[PBEsol] NSe3Tl3 (space group R3m) (remark: doubtful: it includes the strain energy of another functional's geometry): formation energy = 0.14 eV per atom
[PET-MAD-S 1.6 (machine-learned potential)] alpha-F3Ga: formation energy = -2.92 eV per atom; vs experiment: formation enthalpy -1160 kJ/mol (298 K, thermochemical tables)